Calculated properties

According to DFT-r2SCAN, Ac2ThSc3Bi4Sb2 in C2/m has an E_f of -1.03 eV/atom.
According to r²SCAN+rVV10, LaTe3 in Cmcm has a calculated band-gap energy of 0.00 eV. Measurements on LaTe3 (Cmcm) find a band gap of 0 eV (a metal, no gap).
At the DFT-r2SCAN level, Mg8Ti2CO9 in R-3m shows an E_f of -2.77 eV/atom.
According to r²SCAN0, Cd2SiO4 in R-3 has a static dielectric constant ε0 of 7.8.
At the r²SCAN+rVV10 level, KInTe2 in P3m1 shows a cell volume per atom of 38.6 Å3/atom. When KInTe2 (I4/mcm) is measured, the volume is 33.78 Å³/atom (296 K, diffraction).
At the DFT-r2SCAN level, ScHf4Ag2B8 in P3m1 shows an incompressibility of 175 GPa.
At the DFT-r2SCAN level, GaAl4 in R-3m shows an incompressibility of 85 GPa.
According to DFT-r2SCAN, the (104) facet of Sc4InGe3O4 in P-4m2 (remark: perhaps lowered by a distortion) has a surface formation energy of 0.91 J/m^2.
At the r²SCAN+rVV10 with the gap of HSE06, with independent particles level, MnTe in F-43m shows a thin-film extinction coefficient (k) at λ = 365 nm of 0.66 and a film refractive index at 365 nm of 3.71.
According to AMSET (on r²SCAN's bands), Sr3PbS4 in Pm-3m (wavelength: 580, thickness: 500, diameter: 5, bias: 0, gap: HSE06, bands: semilocal) has an electron mobility in the photodiode of 132.9 cm² V⁻¹ s⁻¹ and a hole mobility in the photodiode of 103.6 cm² V⁻¹ s⁻¹.
At the DFT-r2SCAN level, Sc6TeO12 in R-3 shows an E_f of -2.99 eV/atom.
At the DFT-r2SCAN level, NaLa3O4 in Pm-3m shows a polarization-dependent reflectance difference (633 nm) of 0 points, a mean imaginary relative permittivity ε″ due to interband transitions in the 800–2500 nm range of 1.1, an average C_abs/V of a small sphere in water (λ = 700–1350 nm) of 26.6 μm² per μm³ and an average C_abs/V of a small sphere in water (λ = 400–700 nm) of 32.0 μm² per μm³.
According to DFT-HSE06, InAl2F7 in Pmc2_1 has a calculated lowest direct bandgap of 3.76 eV.
According to DFT-r2SCAN, TaO(AsO4) in C2 has a maximum electromechanical coupling coefficient k_t² of 43.8 %, a maximum longitudinal piezoelectric strain coefficient of 29.4 pC/N, a maximum longitudinal piezoelectric stress coefficient of 4.62 C/m², a largest transverse piezoelectric stress coefficient e31,f of a film clamped in plane of 1.58 C/m², a largest g33 over all crystal orientations of 98.6 mV m/N and a maximum piezoelectric energy-harvesting FOM (e31,f)²/(ε_0ε_r) of 14.4 GPa.
At the DFT-r2SCAN level, the (010) facet of Hf4CN3 in Cmmm shows a surface formation energy of 1.74 J/m^2.
At the DFT-PBEsol level, the (331) facet of Ti2WRe in Fm-3m shows a surface formation energy of 2.85 J/m^2.
At the phonons at Γ and the response to a field (r²SCAN+U) level, AgCu3O2 in R-3m (temperature: 900, bands: hse06, carriers: holes, doping: 19) shows an ε_static as supplied to AMSET of 8.4 and an effective polar-mode energy Epo of 24 meV.
According to DFT-r2SCAN, the (01-12) facet of Pb3Sb4O9 in R3c has a surface formation energy of 0.27 J/m^2.
According to DFT-HSE06, HoAuS2 in R-3m (remark: 4f levels left out) has a calculated lowest direct bandgap of 3.47 eV.
According to Boltzmann equation in PET-MAD, on a structure that the potential relaxed and DFT didn't, Lu2Si2O7 in C2/m (temperature: 300) has an orientationally averaged κph at T = 300 K from the BTE with MLIP force constants of 8.13 W/(m·K), a lattice contribution to the thermal conductivity at 300 K, maximum over all directions (Boltzmann transport, machine-learnt potential) of 10.14 W/(m·K), a smallest principal value of the MLIP-based BTE lattice thermal conductivity tensor at 300 K of 6.21 W/(m·K), a lattice thermal conductivity anisotropy ratio κ_max/κ_min at 300 K (BTE, machine-learned potential) of 1.63, an isotropic average of κl at 300 K in the absence of isotopic disorder (MLFF-based Boltzmann transport calculation) of 8.14 W/(m·K) and a mean relative phonon linewidth at 300 K (BTE, machine-learning potential) of 1.83 %. Experimentally, it has a thermal conductivity of 8.7 W/(m K) (polycrystal, 295 K, steady-state thermoreflectance).
At the DFT-r2SCAN level, NaBa2Ge2 in P4/mbm shows a volumetric mass density of 4.22 g/cc, an energy above the convex hull of competing phases of 77 meV per atom, an E_coh of 3.08 eV/atom and a DOS at the Fermi level of 0.59 per eV per atom.
According to r²SCAN+rVV10 with independent particles and HSE06's gap, where absorption reaches 1 per μm, ordered Hg0.5Cd0.5Te in P-4m2 has an optical absorption edge taken at α = 1 μm⁻¹ of 0.76 eV.
According to HSE06 with spin-orbit coupling, PbCN2 in R-3m has a valley splitting at the valence band maximum (HSE06) of 0.000 meV, a Rashba-like share of the spin pattern at the bottom of the conduction band (HSE06 hybrid functional) of 0.00 % and a proportion of Rashba-type spin texture at the VB edge calculated with HSE06 of 0.00 %.
According to r²SCAN+U, Ga2V3O8 in C2/c has a volumetric mass density of 4.98 g/cc and an energy above the convex hull of competing phases of 27 meV per atom.
According to DFT-r2SCAN, the (210) facet of Zn4As2Br3 in Pa-3 has a surface formation energy of 0.46 J/m^2.
At the DFT-r2SCAN level, Cs4Zn7Ga3Sb13 in R3c shows a net spin moment of 0.00 μB per atom.
At the an optimally tuned hybrid with spin-orbit coupling level, CsNbO2F2 in Pc shows a calculated band-gap energy of 5.05 eV.
According to G0W0@r²SCAN (with r²SCAN's spin-orbit coupling added), BiScO4 in I-4m2 has a calculated direct QP gap (G₀W₀+SOC) of 3.39 eV and a lowest direct bandgap relative to the fundamental bandgap (one-shot GW with spin-orbit interaction) of 0.35 eV.
At the HSE06 with spin-orbit coupling where it matters, over all directions level, In3AsSe3 in Cm shows an electron effective mass of 0.12 m₀.
At the DFT-HSE06 level, alpha-Dy2S3 (remark: 4f levels left out) shows a calculated band-gap energy of 1.49 eV. Measurements on it find a band gap of 1.77 eV (orthorhombic).
According to Boltzmann equation in r²SCAN+U, MoO2F in P6_3/m (temperature: 300) has an average frequency-normalised phonon broadening at 300 K at the r2SCAN+U level of 2.8 % and a κC/(κP + κC) at T = 300 K (r2SCAN+U phonon BTE) of 6.96 %.
According to DFT-r2SCAN, LaAgTi2O6 in R32 has a cell volume per atom of 11.7 Å3/atom.